Task: estimate the PBEsol result for K4ZnCdPbSn in Cm.
Answer: volume 36 Å³/atom

Task: estimate the r2SCAN result for Mg₄Pt₃ in R3̄m.
Answer: volume 17 Å³/atom

Task: estimate the r2SCAN result for ZrCuSi in Pnma.
Answer: volume 15 Å³/atom

Q: What does PBEsol give for BaPb3 in R-3m?
A: The volume is 32 Å³/atom.

Q: What does HSE06 give for ullmannite-type IrSbSe in P213?
A: The volume is 20 Å³/atom.

Task: estimate the PET-MAD-S 1.6 (machine-learned potential) result for In₃PSb₂ in P3̄m1.
Answer: volume 26 Å³/atom

In experiments on MoB (I41/amd), the volume is 10.23 Å³/atom (diffraction).
Task: estimate the PBEsol result for MoB (molybdenum monoboride) in P2₁/m.
Answer: volume 10 Å³/atom

Task: estimate the r2SCAN result for MgNa₂SiSe₄ in Fmm2.
Answer: volume 27 Å³/atom

Task: estimate the PET-MAD-S 1.6 (machine-learned potential) result for CdSn₄Se₅ in I4/m.
Answer: volume 27 Å³/atom

Task: estimate the PBEsol result for ordered Ga₀.₇₅Al₀.₂₅P₀.₅Sb₀.₅ in R3m.
Answer: volume 24 Å³/atom

Q: What does MACE-MPA-0 (machine-learned potential) give for Mn₂Ge in I4/mmm?
A: The volume is 14 Å³/atom.

Q: What does r2SCAN give for V₂MoGe₂ in P4/mbm?
A: The volume is 14 Å³/atom.

Q: What does r2SCAN give for DyAgTe2 in P-421m?
A: The volume is 30 Å³/atom.

Q: What does PBEsol give for ordered KI₀.₅Br₁.₅ in C2/m (remark: doubtful)?
A: The volume is 41 Å³/atom.

Task: estimate the HSE06 result for ordered Ba₁.₅Ca₀.₅Ag₂SeTeF₂ in I4mm.
Answer: volume 23 Å³/atom

Task: estimate the r2SCAN result for Rh₄BiP₃S₄ in R3.
Answer: volume 16 Å³/atom